Computed values

## chalcopyrite CuInS2
BEEF-vdW results
remark: doubtful: the gap is so narrow that the bands may be crossed or inverted
calculated energy band gap: 0.0 eV
lab value: band gap 1.56 eV (powder, optical transmission)

## Ca3HfRh8 in P3m1, no. 156
HSE results
calculated energy band gap: 0.0 eV

## CaSbAsO6 in P-31m, no. 162, lattice parameters set to SrSbAsO6 values
OFR2 results
calculated energy band gap: 2.7 eV

## MnFe6Ge in P-6m2, +1.2% uniaxial strain along [11-20]
HSE results
calculated energy band gap: 0.0 eV

## AuAg in P4/nmm, no. 129
HSEsol results
calculated energy band gap: 0.0 eV

## CaCo2P2 in I4/mmm, no. 139
HSE results
calculated energy band gap: 0.0 eV

## SnS2O8 in C2/m, no. 12, at 1 gigapascals
evGW0@r2SCAN results
calculated energy band gap: 6.4 eV

## CdSnSeTe, sheet
MS2 results
calculated energy band gap: 0.3 eV

## Cd5HgS3TeSe2 in Cm, no. 8, -0.8% isotropic strain within the (001) plane
HSE results
calculated energy band gap: 1.1 eV

## In2Ga2BAs5 in Cm, no. 8, [100] axis strained by +2%, remaining dimensions unchanged
HSE results
calculated energy band gap: 0.7 eV

## In6PSb5 in Pmm2, no. 25
MGGAC results
calculated energy band gap: 0.8 eV

## Ir8Te5S7 in P1, no. 1
PBE0-1/3 results
calculated energy band gap: 1.7 eV

## Lu4ZrAg5 in P4/mmm, no. 123
HISS results
calculated energy band gap: 0.0 eV

## K2PtBr6 in P4/mnc, no. 128, +0.75% isotropic strain within the (001) plane
HSE06@PBE results
calculated energy band gap: 2.3 eV

## Sc4SbTe3 in Pmm2, no. 25
LDA results
calculated energy band gap: 0.0 eV

## scheelite-type CaMoO4 in I41/a, no. 88, at 8 gigapascals
DD-r2SCANH results
calculated energy band gap: 5.9 eV
lab value: CaMoO4 (tetragonal scheelite, I41/a) at ambient pressure: band gap 3.79 eV (powder, UV-vis diffuse reflectance)

## Na2Al2As3 in P21/c, no. 14
vdW-DF2 results
calculated energy band gap: 1.3 eV

## BaPbScTiO6 in F-43m
HSE results
calculated energy band gap: 0.0 eV

## SrNb2S6 in P-31m, no. 162
HSE results
calculated energy band gap: 1.8 eV

## In8Al2As8BiSb in Pm, no. 6
vdW-DF-cx results
calculated energy band gap: 0.0 eV

## Ge4STe3 in R3m, no. 160, -0.5% isotropic strain within the (0001) plane
OFR2 results
calculated energy band gap: 0.2 eV

## HfTa2Mn3 in P4/mmm, no. 123
GGA-PBEsol results
calculated energy band gap: 0.0 eV

## RuPdNi2B2 in Fmm2, no. 42, -1.6% isotropic strain within the (010) plane
r²SCAN results
calculated energy band gap: 0.0 eV

## α-KrF2 in I4/mmm, no. 139, at 1.5 gigapascals
vdW-DF2 results
calculated energy band gap: 3.2 eV